WC predicts that a neutral missing Cl atom (v_Cl) (13-fold site) in Ba3CaF4Cl4 (space group #107) (periodic cell with 24 atoms) has a net spin moment of the cell of 1 μB and a largest spin moment on one atom of 0.017 μB.
PBE gives the (11-20) surface plane of wurtzite cadmium sulphide (space group #186) (4.2 Å slab) an electron affinity of 3.83 eV. Measurements on CdS (P63mc) find an electron affinity of 4.5 eV (approximate value).
LDA gives substitutional W on the Bi site (W_Bi) in maslovite (PtBiTe) (25% W-doped) a density of states within about 0.4 eV of the Fermi level of 0.652 states/eV per atom.
PBE predicts that GaAl2B2N5 (space group #160) has a computed widest gap near the Fermi level of 2.883 eV and a computed gap between filled and empty levels of 2.883 eV.
PBE predicts that a two-dimensional crystal of Pb2Ge2SSe2Te (remark: doubtful) has an electron affinity of 3.25 eV.
LDA predicts that PdCuSi2Ge2 (space group #160) has a density of states within about 0.4 eV of the Fermi level of 0.352 states/eV per atom.
PBEsol predicts that a neutral missing N atom (v_N) in TaNbN (space group #156) (supercell size: 27 atoms, reference: pure elements) has a formation energy of 3.05 eV.
SevenNet-l3i5 (machine-learned potential) predicts that Au2Ag3Pd3In2 (space group #6) has an elastic Debye temperature of 184.2 K.
PBE gives the (11-20) surface plane of CdHgSeTe (space group #160) (8.9 Å slab) (remark: doubtful: it includes the strain energy of another functional's geometry) a surface energy of 0.13 J/m².
TPSS predicts that a two-dimensional crystal of hafnium disulfide has an electron affinity of 5.12 eV.
r2SCAN predicts that La3GaBr3 (space group #221) has a volume of 33.0 Å³ per atom. In the lab, it shows a volume of 32.03 Å³/atom (diffraction).
PBE0@PBE predicts that the (010) surface of HgP4 (space group P21/c) (13.0 Å film) has a computed smallest direct gap of 1.737 eV.
GFN1-xTB (tight binding) predicts that TaNbW2Se8 (space group #25) has a density of states within about 0.4 eV of the Fermi level of 0.476 states/eV per atom.
PBE gives the (110) surface plane of HfZrC2 (space group #123) (9.3 Å slab) a surface energy of 1.77 J/m².
PBE predicts that substitutional Zr on the Hf site (Zr_Hf) in Ti2HfCN2 (space group #156) (1 in every 4 substituted) has a density of states within about 0.4 eV of the Fermi level of 0.362 states/eV per atom.
PBEsol predicts that the (010) surface plane of TiTaSiGe (space group #8) (5.3 Å slab) (remark: doubtful: it includes the strain energy of another functional's geometry) has a surface energy of 2.01 J/m².